First-principles data

β-lithium antimonide by r2SCAN → mean atomic volume 17.4 Å³ per atom [expt.: volume = 17.64 Å³/atom (diffraction)]
α-ThSi2-type lanthanum digermanide, +1.5% strain along [001], no Poisson relaxation by LDA (remark: doubtful) → density of states within about 0.2 eV of the Fermi energy 0.393 states/eV per atom
Ag2 Na4 O3 Rb2 S1 (#6) by r2SCAN → mean atomic volume 21.4 Å³ per atom
Mg5C (R-3m) by rVV10 → frequency of the lowest Γ-point optical mode (negative values denote imaginary frequencies) 69.61 cm^-1
Mo2 Zr3 (#166) by HSE06 → calculated bandgap energy 0.00 eV
V2NbFe (P4/mmm) by LDA → net magnetic moment μ 0.07 μB per atom
Li1 S8 (#2) by optB88-vdW (remark: doubtful: the cells may differ in a second way, such as a distortion that only some of them made, so their differences needn't come from the stated change) → density of states within about 0.2 eV of the Fermi energy 0.230 states/eV per atom
As2 O3 Zr3 (#63) by B3PW91 → calculated bandgap energy 1.12 eV
Ag1 In1 Na2 Se2 (#187) by PBEsol → density of states within about 0.2 eV of the Fermi energy 0.146 states/eV per atom, Voigt–Reuss–Hill shear modulus 8.21 GPa, Hill-averaged Young's modulus 22.81 GPa, elastic stiffness coefficient c11 63.37 GPa, elastic stiffness coefficient c12 55.23 GPa, elastic stiffness coefficient c13 23.06 GPa
Mg2 O1 S1 (#59), P = 4 GPa by HSE06 → calculated bandgap energy 4.33 eV
AgPbBi (C2/m) by N12 → calculated bandgap energy 0.00 eV
weberite-type La3TaO7 (#63), under uniaxial strain of +0.5% in the [100] direction by GW (G0W0 from r2SCAN) → calculated bandgap energy 5.39 eV [expt.: unstrained La3TaO7 (orthorhombic weberite, Cmcm): band gap = 4.6 eV]
Ag1 Au2 Pd9 (#164) by r2SCAN+SOC → formation energy -0.07 eV/atom
C1 Mo2 N2 Nb2 (#44) by optB88-vdW → mean atomic volume 11.7 Å³ per atom
Ba1 F6 Te1 (#12), at the lattice parameters of SrTeF6 by HSE06 (remark: doubtful: a control may not isolate what it is meant to, or may not be quite as described) → calculated bandgap energy 5.51 eV
ordered In0.5Al0.5P0.75Sb0.25 (#160) by PBEsol → calculated direct band gap 0.397 eV
Cu1 K1 Na4 O2 Se1 (#123), under uniaxial strain of -1.5% in the [001] direction by r2SCAN (remark: without LO-TO splitting) → highest optical phonon frequency at Γ 682 cm^-1
Ni2 Pd1 Pt1 Si2 (#99), under uniaxial strain of +0.8% in the [001] direction by HSE06 → density of states within about 0.2 eV of the Fermi energy 0.104 states/eV per atom, strain energy Es 0.639 meV per atom, σ_uniaxial (tensile > 0) 2.160 GPa
In1 O2 P1 S2 (#1) by SevenNet-0 (machine-learned potential) (remark: without LO-TO splitting) → highest optical phonon frequency at Γ 934 cm^-1
Mo1 N5 Ta2 W2 (#156), under uniaxial strain of +1.6% in the [0001] direction by HSE06 → density of states within about 0.2 eV of the Fermi energy 0.364 states/eV per atom, strain energy Es 4.737 meV per atom, σ_uniaxial (tensile > 0) 8.817 GPa
Pd7 Te1 (#225) by PET-MAD-S 1.6 (machine-learned potential) → Voigt–Reuss–Hill shear modulus 29.94 GPa, Hill-averaged Young's modulus 84.46 GPa, elastic stiffness coefficient c11 178.1 GPa, elastic stiffness coefficient c12 147.2 GPa, elastic stiffness coefficient c44 46.48 GPa, Poisson's ratio (Voigt–Reuss–Hill average) 0.411
HfZrMo2 (P4/mmm), on the lattice of HfTaMo2 by HISS+SOC → density of states within about 0.2 eV of the Fermi energy 1.178 states/eV per atom, ⟨vF⟩ 4.734 10⁵ m/s
Ru3 Ti2 Zr1 (#123) by HSE12s → density of states within about 0.2 eV of the Fermi energy 0.196 states/eV per atom
In1 N1 Nd3 (#221) by PBEsol+U+SOC → density of states within about 0.2 eV of the Fermi energy 0.440 states/eV per atom, largest atomic spin magnetic moment 2.869 μ_B, maximum on-site orbital magnetic moment (absolute value) 2.024 μ_B